| compound | space group | theory | total (electronic + ionic) dielectric constant | experiment |
|---|---|---|---|---|
| Ba2MgF6 | #164 | r2SCAN0 | 11.3 | - |
| Föppl-structure Li2O2 | - | r²SCAN | 8.7 | - |
| Cs2MgHfO4 | #82 | PBE0 | 11.8 | - |
| MgCN2 | R-3m | r²SCAN | 8.1 | - |
| 3C-SiC | F-43m | r²SCAN | 9.8 | static permittivity 10 (3C) |
| rhombohedral NaNbO3 | #161 | r²SCAN | 39.3 | NaNbO3 (Pbcm): static permittivity 600 (single crystal) |
| w-BN | #186 | r²SCAN | 6.9 | BN (phase not stated): static permittivity 7.1 |
| LiBiS2 | #227 | HSEsol | 118.8 | - |
| RbBaTiTaO6 | #36 | r²SCAN | 65.4 | - |
| LiBa3Nb2O5(BO3)2F | #38 | PBEsol | 48.1 | - |
| Hf2(CN2)F6 | #23 | r2SCANh | 12.0 | - |
| CaOs2O6 | P-31m | r2SCAN, with HSE06's ε∞ | 14.6 | - |
| HgZn5Si6As12 | #82 | r2SCANh | 12.6 | - |
| CaAl4O7 | #15 | r²SCAN | 8.7 | static permittivity 8.45 (powder, microwave dielectric measurement) |
| Ti3NbB3O13 | #146 | r²SCAN | 16.8 | - |
| CaMg2P2 | P-3m1 | r2SCANh | 13.0 | - |
| Lu2Ge3O9 | P213 | r2SCANh | 7.0 | - |
| Hf3GeO8 | #215 | r²SCAN | 19.7 | - |
| Li4Al2Ti5Nb4O25 | #36 | r²SCAN | 22.7 | - |
| SrHf15O31 | #1 | r²SCAN | 18.4 | - |
| Na2PdC4 | #12 | HSE06 | 8.0 | - |
| Sc6Ti2O13 | #38 | r²SCAN | 19.5 | - |
| Na2SnGeBr6 | R3 | r2SCAN+rVV10 | 10.6 | - |
| GaVO4 | #12 | r2SCAN+U | 35.9 | - |
| Ca6GeO8 | #225 | r2SCANh | 11.1 | - |
| TaOBr3 | #84 | r²SCAN | 23.8 | - |
| MgZn4Te5 | #82 | HSEsol | 9.3 | - |
| LiScTi2O6 | #148 | PBE0 | 24.4 | - |
| Na5Mn2AlF12 | #14 | r2SCAN+U, with HSE06's ε∞ | 9.4 | - |
| BaCa(O2)2 | #2 | r²SCAN | 13.8 | - |
| TlSb3S5 | P21/c | r2SCAN+rVV10 | 41.9 | - |
| CaVO3 | #2 | r2SCAN+U, with HSE06's ε∞ | 16.1 | - |